InGa₄Al₃Sb₈ (space group R3m, #160) by PBEsol (remark: without LO-TO splitting) => highest phonon wavenumber at q = 0 (without LO–TO splitting) 322 1/cm
1T-platinum diselenide, ε = +1.5% along [112̄0], all other strain components zero by LDA (remark: doubtful: it relaxed to a cell whose proportions differ from the given one's by over 8%; without LO-TO splitting) => highest phonon wavenumber at q = 0 (without LO–TO splitting) 218 1/cm
AlAs (space group P42/mnm) by PBEsol (remark: without LO-TO splitting) => highest phonon wavenumber at q = 0 (without LO–TO splitting) 373 1/cm; vs experiment: AlAs (zinc blende, F-43m): highest zone-centre phonon = 363 cm⁻¹ (Raman)
InGa3P2Sb2 (space group P-4m2), -3% biaxial strain in the (001) plane by r2SCAN (remark: without LO-TO splitting) => highest phonon wavenumber at q = 0 (without LO–TO splitting) 345 1/cm
Mg₄GeSe₅ (space group I4/m, #87), under biaxial strain of +1% in the (001) plane by r2SCAN (remark: without LO-TO splitting) => highest phonon wavenumber at q = 0 (without LO–TO splitting) 220 1/cm
Al₄PAsSb₂ (space group P4̄m2, #115) by PET-OMat-S (machine-learned potential) (remark: without LO-TO splitting) => highest phonon wavenumber at q = 0 (without LO–TO splitting) 384 1/cm
VMnAl₂ (space group F4̄3m, #216), ε = -3% along [110], all other strain components zero by HSE06 (remark: without LO-TO splitting) => highest phonon wavenumber at q = 0 (without LO–TO splitting) 456 1/cm
Sc₂H₂FBr₃ (space group P3m1, #156) by HSE06+D3 (remark: without LO-TO splitting) => highest phonon wavenumber at q = 0 (without LO–TO splitting) 1266 1/cm
Cr2Mn3Al (space group P4/mmm), at 5 GPa by HSE06 (remark: without LO-TO splitting) => highest phonon wavenumber at q = 0 (without LO–TO splitting) 450 1/cm
RuCo3Al4 (space group P4/mmm) by PBEsol (remark: without LO-TO splitting) => highest phonon wavenumber at q = 0 (without LO–TO splitting) 419 1/cm
ZrNbGe₂Sb₂ (space group P4mm, #99), under biaxial strain of -3% in the (001) plane by PBEsol (remark: without LO-TO splitting) => highest phonon wavenumber at q = 0 (without LO–TO splitting) 250 1/cm
InGa₅P₃Sb₃ (space group P3m1, #156), P = 2 GPa by PET-MAD-S 1.6+D3(BJ) (machine-learned potential) (remark: without LO-TO splitting) => highest phonon wavenumber at q = 0 (without LO–TO splitting) 381 1/cm
Si₇Ge₉ (space group P3m1, #156), under uniaxial strain of +0.8% in the [0001] direction by PET-OMat-S (machine-learned potential) (remark: without LO-TO splitting) => highest phonon wavenumber at q = 0 (without LO–TO splitting) 465 1/cm
HfV₂TaC₄ (space group Pmm2, #25) by PET-OMAD-S (machine-learned potential) (remark: without LO-TO splitting) => highest phonon wavenumber at q = 0 (without LO–TO splitting) 711 1/cm
MgRuGa (space group Pmmm, #47), +2.4% (100) biaxial strain, out-of-plane dimension fixed by r2SCAN (remark: without LO-TO splitting) => highest phonon wavenumber at q = 0 (without LO–TO splitting) 286 1/cm
Ga₃AlN₄ (space group R3m, #160), under uniaxial strain of +1.6% in the [112̄0] direction by GFN1-xTB (tight binding) (remark: without LO-TO splitting) => highest phonon wavenumber at q = 0 (without LO–TO splitting) 525 1/cm
half-Heusler lanthanum platinum bismuthide (space group F4̄3m, #216) by PET-OMAD-S (machine-learned potential) (remark: without LO-TO splitting) => highest phonon wavenumber at q = 0 (without LO–TO splitting) 126 1/cm
Ti₃S₂Se₄ (space group P3̄m1, #164) by r²SCAN+D3(BJ) (remark: without LO-TO splitting) => highest phonon wavenumber at q = 0 (without LO–TO splitting) 375 1/cm
Cd₃ZnSe₃Te (space group Pm, #6), under biaxial strain of -1.6% in the (010) plane by HSE06 (remark: without LO-TO splitting) => highest phonon wavenumber at q = 0 (without LO–TO splitting) 213 1/cm
KAgZn3O4 (space group Cm), +0.8% biaxial strain in the (010) plane by r2SCAN (remark: without LO-TO splitting) => highest phonon wavenumber at q = 0 (without LO–TO splitting) 593 1/cm
CdSiN₂ (space group I4̄2d, #122), P = 4 GPa by r2SCAN (remark: without LO-TO splitting) => highest phonon wavenumber at q = 0 (without LO–TO splitting) 944 1/cm
BaSr2Mg2O5 (space group C2/m) by r2SCAN (remark: without LO-TO splitting) => highest phonon wavenumber at q = 0 (without LO–TO splitting) 494 1/cm
cubic calcium fluoride, under uniaxial strain of +1.5% in the [110] direction by PBEsol (remark: without LO-TO splitting) => highest phonon wavenumber at q = 0 (without LO–TO splitting) 320 1/cm; vs experiment: unstrained CaF2 (fluorite, Fm-3m): highest zone-centre phonon = 320 cm⁻¹ (Raman spectroscopy)
CrB-type tungsten monoboride, under uniaxial strain of +1.2% in the [010] direction by PBEsol (remark: without LO-TO splitting) => highest phonon wavenumber at q = 0 (without LO–TO splitting) 690 1/cm
AgIn₂ (space group Fm3̄m, #225), at the lattice parameters of CuIn₂ by LDA (remark: without LO-TO splitting) => highest phonon wavenumber at q = 0 (without LO–TO splitting) 190 1/cm
MgLu₃O (space group Pm3̄m, #221), under biaxial strain of +1% in the (111) plane by PET-OMAD-S (machine-learned potential) (remark: without LO-TO splitting) => highest phonon wavenumber at q = 0 (without LO–TO splitting) 348 1/cm
NiAs-type niobium monosulfide, ε = +2% along [11̄00], all other strain components zero by MACE-MPA-0 (machine-learned potential) (remark: without LO-TO splitting) => highest phonon wavenumber at q = 0 (without LO–TO splitting) 362 1/cm
Mg₂PtAg (space group Cmmm, #65) by HSE06 (remark: without LO-TO splitting) => highest phonon wavenumber at q = 0 (without LO–TO splitting) 278 1/cm
SnCdS₂ (space group P3m1, #156) by HSE06 (remark: without LO-TO splitting) => highest phonon wavenumber at q = 0 (without LO–TO splitting) 294 1/cm
Pb₂ZnSSe₂ (space group Imm2, #44) by LDA (remark: without LO-TO splitting) => highest phonon wavenumber at q = 0 (without LO–TO splitting) 204 1/cm
wurtzite zinc sulfide (space group P6₃mc, #186), under biaxial strain of +2% in the (101̄0) plane by PBEsol (remark: without LO-TO splitting) => highest phonon wavenumber at q = 0 (without LO–TO splitting) 321 1/cm; vs experiment: unstrained ZnS (F-43m): highest zone-centre phonon = 277 cm⁻¹ (Raman scattering at room temperature)
MgLu2Zn (space group P4/mmm) by HSE06 (remark: without LO-TO splitting) => highest phonon wavenumber at q = 0 (without LO–TO splitting) 219 1/cm